Simulation summary

With HSE06@PBE, we obtain for monoclinic BeCd₂Se₄Zn (space group Pm) a calculated VBM–CBM gap of 1.76 eV.
Measurements on bulk SZn (zincblende, F-43m) find a band gap of 3.8 eV (direct). Calculations on a zinc blende SZn(110) slab (film thickness 15.1 Å) with DFT (LDA) yield a calculated VBM–CBM gap of 2.18 eV.
In the lab, Ta2O5 (phase not stated) shows a band gap of 4.0 eV (approximate). Calculations on Ta2O5 (space group Cmmm) with DFT (r2SCAN) yield a calculated VBM–CBM gap of 2.64 eV.
Calculations on a rhombohedral ordered Mg₀.₅Zn₀.₅Se(112̄0) slab (space group R3m) (film thickness 10.2 Å) with PBEsol+D3(BJ) yield a calculated VBM–CBM gap of 2.13 eV.
Calculations on a thin film exposing the (110) face of AgPb (thickness ~13 Å, Hg replacing the outermost Ag atoms) with DFT (r2SCAN) yield a calculated VBM–CBM gap of 0.00 eV.
With DFT (PBEsol), we obtain for orthorhombic FeHf₄Sb₂Sc₂ (space group Amm2) a calculated VBM–CBM gap of 0.00 eV.
As measured, Ca2N2Zn (I4/mmm) has an optical gap of 1.6 eV (roughly, an indirect gap, at 300 K, by diffuse reflectance, on a polycrystal). Calculations on tetragonal Ca₂N₂Zn (space group I4/mmm) with DFT (r2SCAN) yield a calculated VBM–CBM gap of 0.96 eV.
With PBE0@PBE, we obtain for monoclinic AlGa₂InO₈Zn₂ (space group Pm) a calculated VBM–CBM gap of 4.32 eV.
When SnO (P4/nmm) is measured, the optical gap is 4.2 eV (nanostructure, 1 layer, electron energy-loss onset). Calculations on a sheet of α-SnO (space group P4/nmm) (1 layer) with BLYP yield a calculated VBM–CBM gap of 3.09 eV.
With GW (G₀W₀@PBE), we obtain for HP3-S₂Si a calculated VBM–CBM gap of 4.64 eV.
With HSE06@PBE, we obtain for a two-dimensional crystal of monoclinic Cl₆GeZn (space group C2) (2-layer slab) a calculated VBM–CBM gap of 3.97 eV.
Calculations on a sheet of Sb2Se3 with PBE+D3(BJ) yield a calculated VBM–CBM gap of 0.55 eV.
With hybrid DFT (HSE06), we obtain for Zr2TiSnN4Cl4 (space group Fmm2) a calculated VBM–CBM gap of 2.36 eV.
With HSEsol, we obtain for a rhombohedral ordered AlP₀.₅As₀.₅(112̄0) slab (space group R3m) (film thickness 9.9 Å) a calculated VBM–CBM gap of 1.51 eV.
Experiment gives Br2Pb (Pnma) an optical gap of 3.93 eV (8 K, two-photon excitation spectroscopy). With r2SCAN+rVV10, we obtain for orthorhombic Br₂Pb (space group Cmce) a calculated VBM–CBM gap of 2.84 eV.
Calculations on cubic CsO₆RbSb₂ (space group Fm3̄m) with hybrid DFT (HSE06) yield a calculated VBM–CBM gap of 0.00 eV.
In the lab, bulk Ga2O3 (α, corundum, R-3c) shows a band gap of 5.1 eV. Calculations on a corundum-type Ga₂O₃(0001) slab (film thickness 6.7 Å) with HSE06@PBE yield a calculated VBM–CBM gap of 4.87 eV.
Calculations on AlIn3Ga2P2Sb4 (space group C2) with r2SCAN+rVV10 yield a calculated VBM–CBM gap of 0.24 eV.
As measured, bulk Te (hexagonal, P3121) has a band gap of 0.33 eV. Calculations on a trigonal Te(0001) slab (space group P3₂21) (film thickness 9.9 Å) with LAK yield a calculated VBM–CBM gap of 0.00 eV.
In the lab, InTe (I4/mcm) shows a band gap of 0.22 eV (polycrystal, optical absorption). With HSE06@PBE, we obtain for rhombohedral InTe (space group R3m) a calculated VBM–CBM gap of 0.66 eV.
With DFT (LDA), we obtain for orthorhombic BrCl₅Rb₂Sn₂ (space group Cmmm) a calculated VBM–CBM gap of 0.40 eV.
Calculations on a hexagonal ClFSr(112̄0) slab (space group P6₃/mmc) (film thickness 4.1 Å) with PBE+D3 yield a calculated VBM–CBM gap of 5.87 eV.
As measured, bulk AgO (P21/c) has a band gap of 1.0 eV (lower end of a quoted experimental range). Calculations on a tetragonal AgO(001) slab (film thickness 6.9 Å) with DFT (PBE) yield a calculated VBM–CBM gap of 0.00 eV.
With rSCAN, we obtain for monoclinic CGe₃Si₆Sn₂ (space group Cm) a calculated VBM–CBM gap of 0.00 eV.